Computed values

- CrPt₆Bi in P4/mmm: MACE-MPA-0 (machine-learned potential) volume per atom 17 Å³/atom
- CoPdZrSi₂ in F222, F222-ordered: DFT-r2SCAN volume per atom 14 Å³/atom
- MnPd₂Al in P4/mmm: DFT-PBEsol (remark: not the ground state) volume per atom 14 Å³/atom
- delafossite ScCuO₂ in R-3m, (0001)-plane biaxial strain: +1.5%: rigid-ion Morse (force field) volume per atom 13 Å³/atom [expt.: unstrained ScCuO2 (R-3m): volume 12.75 Å³/atom (diffraction)]